Computed values

When a neutral Bi vacancy in CuAu-type NaBi (32-atom cell, Bi-rich) is calculated with LDA (remark: doubtful: it includes the strain energy of another functional's geometry), the energy of formation is 0.96 eV. When a (110)-oriented AgPb surface (#221) (10.4 Å film) is calculated with PET-OMat-S (machine-learned potential), the surface formation energy is 0.30 J/m^2. When a neutral Si vacancy in ordered Ge₀.₅Si₀.₅SSe (#5) (30-atom cell, from the pure elements) is calculated with LDA, the energy of formation is 3.42 eV. When a 2D slab of Sn₂GeSe₆ (#162) (2 layers) is calculated with rev-vdW-DF2, the cleaving energy is 0.29 J/m^2. We ran PBEsol on a neutral O interstitial in C15 HfW2 (Fd-3m) (24-atom cell) and found that its maximum host-atom displacement is 0.170 Å. When a (110)-oriented rock salt TiC surface (#225) (10.7 Å film) is calculated with PBE, the E_vac − E_F is 4.04 eV. In the lab, it shows a work function of 3.7 eV ((110) face). We ran MACE-MPA-0 (machine-learned potential) on a neutral O vacancy (5-fold site) in Sr2TiSnO6 (C2/m) (30-atom cell, from the pure elements) and found that its energy of formation is 4.24 eV. When a substitutional Pb impurity at the K site in cubic perovskite KTaO₃ (25% Pb) is calculated with rSCAN (remark: doubtful: the moment doesn't fit the electron count, so bands are partly filled on this k-mesh), the net μ_spin per cell is 0.594 μ_B and the maximum local spin moment is 0.129 μ_B. We ran PBE on TlSe-type TlInTe₂ (remark: doubtful: so small a gap may close between the k-points) and found that its computed energy gap is 0.08 eV. When TlInTe2 (I4/mcm) is measured, the band gap is 0.86 eV (indirect). When neutral antisite Br on the Cl sublattice (site 2 of 2) in ordered LiCl₀.₈Br₀.₂ (#139) (50-atom cell, from the pure elements) is calculated with PBE (remark: doubtful: it includes the strain energy of another functional's geometry), the energy of formation is 0.59 eV. When ordered Tl₃Ta₀.₅Nb₀.₅Se₄ (#215) is calculated with r2SCAN+rVV10, the electron band mass is 1.16 mₑ. When a substitutional N impurity at the O site (site 2 of 10) in Ta₂NbVO₁₀ (#6) (5% N) is calculated with PBE, the net μ_spin per cell is 1 μ_B and the maximum local spin moment is 0.515 μ_B. When a 2D slab of 3R-GaSe (3 layers) is calculated with vdW-DF-cx, the electron band mass is 0.13 mₑ. We ran PBEsol on Li₄C₂S₅O (#1) and found that its enthalpy of formation is -0.74 eV/atom. We ran LDA on neutral interstitial O in ordered Ta₀.₅Nb₀.₅Co₃ (#187) (24-atom cell, from the pure elements) (remark: doubtful: it includes the strain energy of another functional's geometry) and found that its energy of formation is -2.15 eV. When ZnCuRh₄O₈ (#216) is calculated with PBEsol, the D_calc is 7.263 g/cm^3, the ⟨d_NN⟩ is 2.007 Å, the lattice constant a is 8.487 Å, the average bond length from Zn to its 4 closest atoms is 1.988 Å and the average bond length from Cu to its 4 closest atoms is 2.014 Å. We ran rSCAN on TaMoS₃Se (#156) (remark: doubtful) and found that its D(E) averaged from about 0.4 eV below to about 0.4 eV above E_F is 0.335 states/eV per atom. We ran vdW-DF on HfSn₃O₈ (#5) (remark: doubtful: it relaxed to a cell whose proportions differ from the given one's by over 8%) and found that its enthalpy of formation is -1.83 eV/atom. When a (112̄0)-oriented ordered ZnSe₀.₅Te₀.₅ surface (#156) (8.4 Å film) is calculated with PET-OMAD-S (machine-learned potential), the surface formation energy is 0.26 J/m^2. When NbWS₂Se₂ (#156) is calculated with LDA (remark: doubtful: it includes the strain energy of another functional's geometry), the enthalpy of formation is -0.93 eV/atom. We ran PBEsol on the (010) surface of YNbO4 (P2/c) (10.8 Å film) (remark: doubtful: the result may have an error that comes from the set-up or the analysis) and found that its surface formation energy is 1.45 J/m^2. We ran PBEsol on ordered Ca₂Si₀.₅Ge₀.₅ (#123) and found that its lattice constant a is 5.031 Å, its unit cell dimension c is 7.107 Å, its D_calc is 2.410 g/cm^3, its ⟨d_NN⟩ is 3.078 Å and its shortest interatomic contact is 3.077 Å. We ran PBEsol on ordered Hg₀.₅Mg₀.₅Se (#156) (remark: doubtful: the gap is so narrow that the bands may be inverted) and found that its hole effective mass m_h* harmonically averaged over directions is 0.116 mₑ. We ran WC on the (010) face of löllingite (FeAs₂) (12.0 Å film) and found that its E_vac − E_F is 4.98 eV. When a neutral Y vacancy in MgY₂Ge₂ (#127) (30-atom cell, from the pure elements) is calculated with MACE-MPA-0 (machine-learned potential), the energy of formation is 2.83 eV. When CrSiTe3 (R-3) is calculated with r2SCAN+rVV10, the maximum local spin moment is 3.300 μ_B. Measurements on it find an ordered moment of 2.8 μB (rhombohedral van der Waals layered, single crystal, for Cr, 2 K, isothermal magnetization). We ran HSE06 on a (112̄0)-oriented wurtzite Si₀.₅Ge₀.₅ surface (7.8 Å film, hydrogen-capped) and found that its E_vac − E_VBM is 5.20 eV. When a neutral Ga-on-In antisite in InGaAl2O6 (R3) (40-atom cell) is calculated with PBEsol, the average displacement of first-nearest-neighbor atoms away from the defect site is -0.102 Å and the maximum host-atom displacement is 0.159 Å. We ran PBE on monoclinic Ga₂S₃ (#9) and found that its compression modulus is 30 GPa. As measured, it has a bulk modulus of 49 GPa (powder, high-pressure X-ray diffraction data of Lai et al.). We ran LDA on a (100)-oriented Li₂HfO₃ surface (#12) (9.3 Å film) and found that its electron affinity (EA) is 2.07 eV. When the (110) surface of MnAl (P4/mmm) (7.7 Å film) is calculated with LDA, the D(E) averaged from about 0.2 eV below to about 0.2 eV above E_F is 0.897 states/eV per atom, the spin polarization P close to the Fermi level is -13.96 % and the maximum local spin moment is 3.183 μ_B. When MgSn₃O₄ (#107) is calculated with PBE+D3(BJ), the electron band mass is 0.31 mₑ.